Calculated properties

Compound	Space group	Case	Functional	Calculated bandgap energy [eV]	experiment
cubic LaAlO3	Pm-3m	-	HSE06@PBE	5.17	LaAlO3 (perovskite): band gap 5.6 eV (d-state bandgap)
cubic TaMo	Pm-3m	under +5.4% shear between [001] and [110]	DFT-PBE	0.00	-
half-Heusler ScPtSb	-	-	hybrid DFT (HSE06)	1.00	-
hexagonal close-packed lutetium	-	(0001) plane strained biaxially by +3%, remaining dimensions unchanged	DFT (r2SCAN)	0.00	unstrained Lu (P63/mmc): band gap 0 eV (a metal, no gap)
rhombohedral ordered Mg0.5Zn0.5TiO3	R3	biaxial ε_∥ = -0.5%, (0001) plane	PBE+U	3.87	-
trigonal MgZn5S6	P3m1	-	HSE06+D3(BJ)	3.52	-
monoclinic GaAlO3	Cm	(001) plane strained biaxially by +2.25%, remaining dimensions unchanged	mBJ	4.97	GaAlO3 (alloy, R-3c): band gap 6.45 eV (film, XPS energy-loss onset)
ZnGeN2	P3m1	+2.25% biaxial strain in the (0001) plane	hybrid DFT (HSE06)	0.29	unstrained ZnGeN2 (Pna21): band gap 3.42 eV (powder)
cubic Sc3YN	Pm-3m	-	DFT (r2SCAN)	0.00	-
monoclinic Ag6STeI2	C2	-1.5% strain applied along the [001] axis	PBE0@PBE	1.94	-
tetragonal BAlP2	P-4m2	under +4.5% shear between [110] and [001]	HSE06@PBE	1.18	-
hexagonal VNbCP	P-6m2	biaxial ε_∥ = -1.6%, (10-10) plane	DFT-PBEsol	0.00	-
rhombohedral ordered Ga0.5AlIn0.5O3	R3	under +1.5% shear between [1-100] and [0001]	HSE06@PBE	4.93	-
cubic potassium fluoride	Fm-3m	biaxial ε_∥ = +1.2%, (111) plane	DFT (r2SCAN)	6.50	unstrained KF (rocksalt, Fm-3m): band gap 10.7 eV
orthorhombic ordered AlP0.75As0.25	Amm2	-	hybrid DFT (HSE06)	2.09	-
cesium silver antimony chloride double perovskite	Fm-3m	biaxial ε_∥ = +2%, (110) plane	HSE06@PBE	2.14	-